First-principles data

Within DFT (r2SCAN), the (100) surface plane of CoGePtSi (space group Pmn21) (t_film = 5.2 Å) is found to have a vacuum work function of 4.8 eV. The (0001) surface of Fe3Co2 (space group R-3m) (12.3 Å film) was studied in DFT (PBEsol), where its vacuum work function equals 4.5 eV. Within DFT (PBE), the (100) surface plane of FeNi3 (space group I4/mmm) (t_film = 5.3 Å) is found to have a vacuum work function of 4.7 eV. Within DFT (PBEsol), the (010) surface of IrGe (space group Pnma) (7.1 Å film) is found to have a vacuum work function of 4.7 eV. The (11-20) surface plane of ordered In0.2Al0.8Sb (space group R3m) (t_film = 6.6 Å) was studied in DFT (PBEsol) (remark: doubtful), where its vacuum work function equals 4.9 eV. In experiments on NNb (phase not stated), the work function is 3.92 eV. Within DFT (PBEsol), the (11-20) surface plane of WC-type NNb (space group P-6m2) (t_film = 10.3 Å) is found to have a vacuum work function of 4.1 eV. Within DFT (PBEsol), the (001) surface plane of NiPdSi2 (space group P21/m) (t_film = 5.8 Å) is found to have a vacuum work function of 4.6 eV. The (110) surface of SrHg (space group Pm-3m) (11.4 Å film) was studied in RPBE, where its vacuum work function equals 1.0 eV. The (010) surface plane of Ge2NiPt (space group P21/m) (t_film = 3.6 Å) was studied in DFT (PBE), where its vacuum work function equals 4.8 eV. The (100) surface plane of As2AuCoS2 (space group P21) (t_film = 5.9 Å) was studied in DFT (PBE), where its vacuum work function equals 4.8 eV. The (10-10) surface plane of Al2Ru (space group P-3m1) (t_film = 19.8 Å) was studied in DFT (r2SCAN), where its vacuum work function equals 4.3 eV. Within DFT (PBE), the (10-10) surface plane of CoPd (space group R-3m) (t_film = 4.6 Å) is found to have a vacuum work function of 4.5 eV. Within DFT (LDA), the (110) surface plane of CoFe2Ni (space group Pmmm) (t_film = 7.9 Å) is found to have a vacuum work function of 5.4 eV. Within RPBE, a sheet of MoTe2 is found to have a vacuum work function of 4.4 eV. Within WC, the (100) surface of MnSnGe (space group P4/nmm) (4.3 Å film) (remark: not the ground state) is found to have a vacuum work function of 4.2 eV. The (11-20) surface plane of STi (space group P-6m2) (t_film = 4.9 Å) was studied in DFT (PBE), where its vacuum work function equals 3.9 eV. Within DFT (PBEsol), the (001) surface plane of CoCu (space group Pmmn) (t_film = 5.0 Å) is found to have a vacuum work function of 4.4 eV. The (11-20) surface plane of HfMoN2 (space group P-6m2) (t_film = 8.9 Å) was studied in DFT (PBE), where its vacuum work function equals 4.0 eV. The (11-20) surface plane of CoCuSi4 (space group R-3m) (t_film = 3.8 Å) was studied in DFT (PBEsol), where its vacuum work function equals 4.6 eV. The (110) surface of Ru2FePb (space group Fm-3m) (8.8 Å film) was studied in DFT (PBE), where its vacuum work function equals 4.4 eV. A (10-10) film of AgGeTi (approximately 12 Å thick, indexed in the ordered unit cell, with Zn on the outermost Ag sites) was studied in DFT (PBE), where its vacuum work function equals 4.1 eV. Within DFT (PBEsol), the (11-20) surface plane of Al2Ni (space group P-3m1) (t_film = 9.7 Å) is found to have a vacuum work function of 4.4 eV. Within DFT (r2SCAN), the (010) surface plane of GeSiW (space group Pmmn) (t_film = 8.0 Å) is found to have a vacuum work function of 4.6 eV. Within DFT (r2SCAN), the (101) surface plane of As2Co2Sr (space group I4/mmm) (t_film = 3.7 Å) (remark: doubtful) is found to have a vacuum work function of 4.4 eV. Within DFT (PBE), the (100) surface plane of Ge2NbSi2Ti (space group C2) (t_film = 8.6 Å) is found to have a vacuum work function of 4.2 eV. Experiment gives NiTe2 (P-3m1) a work function of 4.5 eV (single crystal, (0001) face, 300 K, low-energy cutoff in two-photon photoemission). Within DFT (PBE), the (11-20) surface plane of 1T-NiTe2 (space group P-3m1) (t_film = 9.7 Å) is found to have a vacuum work function of 4.6 eV. Within rev-vdW-DF2, the (100) surface of PdSn (space group Pnma) (12.2 Å film) is found to have a vacuum work function of 4.5 eV. Within HSE03, a (110) film of ordered Zn0.5Cd0.5O (roughly 9 Å in thickness, a {100} face of the cubic parent, outermost cadmium substituted with manganese) (remark: doubtful: this k-mesh is coarse for a metal) is found to have a vacuum work function of 4.4 eV. The (001) surface of Ni2Cu3 (space group C2/m) (8.0 Å film) was studied in r2SCAN+rVV10, where its vacuum work function equals 4.5 eV. The (11-20) surface plane of Si2TaTi (space group R-3m) (t_film = 3.6 Å) was studied in DFT (PBE), where its vacuum work function equals 4.4 eV. Measurements on NiSi (Pnma) find a work function of 4.84 eV (approximate value). Within vdW-DF2, the (010) surface plane of NiSi (space group Pmmn) (t_film = 6.5 Å) is found to have a vacuum work function of 4.8 eV. Within DFT (PBEsol), the (010) surface of PtPdSi2 (space group Pmc21) (18.0 Å film) is found to have a vacuum work function of 4.8 eV.